At the GW (G₀W₀@PBE) level, InY2N3 (space group P-3m1, No. 164) shows a theoretical band gap Eg of 1.94 eV. According to PBE, ScAlO3 (scandium aluminate) (space group I4/mcm, No. 140) (cell parameters taken from YAlO3) has an average electron effective mass of 1.29 m₀. In experiments on ZnS (P63mc), the band gap is 3.87 eV. According to PBE0@PBE, wurtzite ZnS (space group P63mc) has a theoretical Eg^dir of 3.963 eV. At the PBE level, ordered K0.5Li0.5CuTe (space group P-3m1, No. 164) shows an E_form of -0.57 eV atom⁻¹.